First-principles data

crystal, space group, theory, result, experiment
In2O3, R-3, SevenNet-0 (machine-learned potential), bulk modulus B 117 GPa, "In2O3 (Ia-3): bulk modulus = 184 GPa (powder, synchrotron XRD in diamond anvil cell at room temperature)"
CdFeO2, P4/mmm, LAK, electronic DOS in a window of about ±0.2 eV centered on the Fermi energy 0.272 states/eV per atom; average Fermi velocity 3.864 10⁵ m/s; spin polarization near EF -56.75 %; max. atomic spin moment ms 3.594 Bohr magnetons, -